[PBEsol] cobalt nickel indium antimonide CoNi2InSb (space group P-6m2, #187), under uniaxial strain of +1.5% in the [1-100] direction: calculated band gap = 0.00 eV
[PET-OMat-S (machine-learned potential)] cobalt nickel boride Co3Ni5B8 (space group Cm, #8): shear modulus (Hill average) = 115.3 GPa, Young's modulus (Hill average) = 303.4 GPa, Poisson's ratio (Hill average) = 0.315, longitudinal speed of sound in a polycrystal = 7.655 km/s, transverse speed of sound in a polycrystal = 3.976 km/s, elastic Debye temperature = 664.6 K
[PET-OMAD-S (machine-learned potential)] Mg6Rh2Pt intermetallic (space group P-3m1, #164), (0001) in-plane biaxial strain of -1%: energy relative to the unstrained cell = 2.070 meV/atom, mean in-plane stress, positive in tension = -2.034 GPa
[r2SCAN] Ir2HgGa intermetallic (space group P4_2/mmc, #131): density = 17.37 g/cm³, mean distance to the nearest neighbour = 2.662 Å, lattice constant a = 6.383 Å, lattice constant c = 6.146 Å
[PBEsol+SOC] L12 triuranium silicide: density of states within about 0.2 eV of the Fermi level = 2.192 states/eV per atom, mean Fermi velocity = 1.491 10⁵ m/s
[LDA] Ga3AlNP3 (space group Amm2, #38): calculated band gap = 0.00 eV
[PBEsol] Ca4AsSe2Cl (space group I4/mmm): calculated smallest direct gap = 1.312 eV
[r2SCAN] SrNiPb2 (space group Cmcm), at 3 GPa: longest distance from Sr to its first shell of neighbours = 3.837 Å, change in volume = -4.945 %
[PBEsol] Rh2O3(II)-type indium oxide, strained +3.6% in shear between [001] and [010]: calculated smallest direct gap = 0.880 eV [expt.: unstrained In2O3 (Ia-3): band gap = 2.61 eV]
[r2SCAN] ordered Cs0.5K0.5HI2 (space group I422, #97): mean electron mass = 0.71 electron masses
[WC] Co (space group Fm-3m), spins tetrahedral: density of states within about 0.4 eV of the Fermi level = 2.330 states/eV per atom, largest spin moment on one atom = 0.001 μB, energy relative to the parallel start = 139.2 meV per Co atom [expt.: Co (cubic close-packed (fcc), nanocrystalline, Fm-3m): ordered moment = 1.8 μB (film, 21.6 nm, for Co, 300 K, SQUID magnetometry)]
[r2SCAN] Mg3PN3 (space group P6_3/mmc, #194), pressure: 6 GPa: change in volume = -4.959 %
[HSE06+D3] C4H6N2S2Sn (space group Pmmn): calculated band gap = 5.06 eV
[HSE06] Ti2Rh intermetallic (space group I4/mmm, #139), under uniaxial strain of +3% in the [001] direction: calculated band gap = 0.00 eV [expt.: unstrained Ti2Rh (phase not stated): band gap = 0 eV (a metal, no gap)]
[HSE06] Mg2Ga2O5 (space group P63/mmc), on the lattice of Mg2In2O5: mean electron mass = 0.26 electron masses
[SCAN+rVV10] silica (space group Cc, #9) (remark: doubtful): hole mass (harmonic mean over directions) = 2.366 m_e
[LDA] tetragonal TiIr, under uniaxial strain of +1.6% in the [110] direction: density of states within about 0.2 eV of the Fermi level = 1.018 states/eV per atom, mean Fermi velocity = 4.156 10⁵ m/s, energy relative to the unstrained cell = 2.522 meV/atom, uniaxial stress, positive in tension = 3.308 GPa
[PBEsol] Cu3Ni3C2 (space group R32): energy of formation = 0.27 eV per atom
[r2SCAN] Si2CGe (space group Cm): density of states within about 0.4 eV of the Fermi level = 0.086 states/eV per atom
[optB88-vdW] CrPt6Pb (space group P4/mmm): density of states within about 0.2 eV of the Fermi level = 1.091 states/eV per atom, spin polarisation near the Fermi level = 53.95 %, largest spin moment on one atom = 2.710 μB
[HSE06+D3] C18H12N4 (space group P-1): calculated band gap = 2.34 eV
[GW (G0W0@HSE06)] TiSeHBr (space group R3m), on the lattice of HfSeHBr: calculated smallest direct gap = 2.272 eV
[N12] wurtzite zinc telluride, (10-10) in-plane biaxial strain of -1.6%: mean electron mass = 0.10 electron masses [expt.: unstrained ZnTe (cubic, F-43m): electron mass = 0.122 m_e]
[PBEsol] bismuth sulfide (space group P31c, #159), (0001) in-plane biaxial strain of +0.8%: calculated smallest direct gap = 0.554 eV [expt.: Bi2S3 (Pnma): smallest direct gap = 1.7 eV (electrodeposited film)]
[RPA@r2SCAN] BaIr2B2 (space group I4/mmm): energy of formation = -0.50 eV per atom
[PET-OMat-S (machine-learned potential)] TiPd2Ag4 intermetallic (space group C2/m, #12), under uniaxial strain of -0.5% in the [010] direction: volume = 16.7 Å³ per atom
[HSE06] Rb2HCl (space group P4/mmm, #123): calculated smallest direct gap = 4.531 eV, hole mass (harmonic mean over directions) = 1.555 m_e
[GFN1-xTB (tight binding)] BAl4P4As (space group I-4, #82): lowest optical phonon at the zone centre (negative if imaginary) = 118.0 cm⁻¹
[LDA] yttrium cobalt antimonide Y2Co5Sb2 (space group P4/mmm, #123): elastic constant C13 = 119.4 GPa, elastic constant C33 = 188.0 GPa, elastic constant C44 = 35.40 GPa, largest spin moment on one atom = 1.273 μB, magnetocrystalline anisotropy (positive for an easy axis) = -0.019 meV/atom, magnetocrystalline anisotropy per volume (positive for an easy axis) = -0.187 MJ/m³
[PBEsol] Pd2AuTl intermetallic (space group Fm-3m, #225): volume = 16.8 Å³ per atom
[HSE06+D3] Te2Se (space group P6_3mc, #186), under uniaxial strain of +3% in the [0001] direction: volume = 30.9 Å³ per atom
[PET-OMat-S (machine-learned potential)] Hf4TaSe5Te5 (space group P3m1, #156) (remark: doubtful: it includes the strain energy of another functional's geometry): energy of formation = -0.96 eV per atom